DFT results

| Formula | Symmetry | System | experimental value | Functional | Remark | V/N [Å3/atom] |
|---|---|---|---|---|---|---|
| HfZrAg8 | C2/m, No. 12 | - | - | DFT-PBEsol | - | 17 |
| Ni3GeSe4 | Amm2 | - | - | MACE-MPA-0 (machine-learned potential) | - | 20 |
| LiCaFe2F7 | Imma, No. 74 | - | - | PBE+U | - | 13 |
| Ta5Nb4 | Fmmm | -1.5% uniaxial strain along [010] | - | DFT-HSE06 | - | 18 |
| Al2GeSe | I-42d, No. 122 | biaxial ε∥ = -2.4%, (001) plane | - | SevenNet-0 (machine-learned potential) | - | 23 |
| YCo5 | P6/mmm | - | volume = 13.88 Å³/atom (diffraction) | SevenNet-0 (machine-learned potential) | - | 14 |
| Al4PAsBiSb | Pm, No. 6 | - | - | PET-MAD-S 1.6+D3(BJ) (machine-learned potential) | - | 26 |
| V4Fe5Al | P4/mmm | - | - | DFT-PBEsol | - | 11 |
| Pt8Zr | I4/mmm | - | - | BLYP | - | 17 |
| ScNbMn2 | P4/mmm, No. 123 | - | - | SevenNet-0 (machine-learned potential) | - | 15 |
| Fe2CoAlC | P4/mmm, No. 123 | pressurized to 6 GPa | - | DFT (LDA) | doubtful | 10 |
| CaIn2Te4 | I422, No. 97 | - | - | DFT-r2SCAN | - | 35 |
| C15 PuPt2 | - | - | volume = 18.53 Å³/atom (diffraction) | PET-OMat-S (machine-learned potential) | - | 19 |
| Mo2IrPt5 | Amm2, No. 38 | - | - | DFT-PBEsol | - | 15 |
| Ni2Zn | Immm | - | - | DFT (LDA) | - | 11 |
| Cu2CdIn2Se5 | Cm, No. 8 | biaxial ε∥ = -1.6%, (001) plane | - | DFT-r2SCAN | - | 25 |
| Co2WAl2 | I4/mmm, No. 139 | - | - | DFT (LDA) | - | 13 |
| TlInCuCl2Br2 | Cmmm | - | - | DFT-PBEsol | - | 25 |
| Cd3S2Te | Immm, No. 71 | - | - | DFT-PBEsol | - | 22 |
| Cs2NaCoC6N6 | Fm-3m, No. 225 | biaxial ε∥ = +3.6%, (001) plane | - | MACE-MPA-0 (machine-learned potential) | - | 22 |
| Si2S3Se | P1 | P1 order | - | r2SCAN+D3(BJ) | - | 25 |
| Al2PAs | R3m, No. 160 | biaxial ε∥ = -1.6%, (10-10) plane | - | DFT-HSE06 | - | 21 |
| La2ScAlO6 | P-6m2, No. 187 | - | - | SOGGA | - | 17 |
| Ti4TaC5 | I4/m, No. 87 | pressurized to 15 GPa | - | PET-OMAD-S (machine-learned potential) | - | 10 |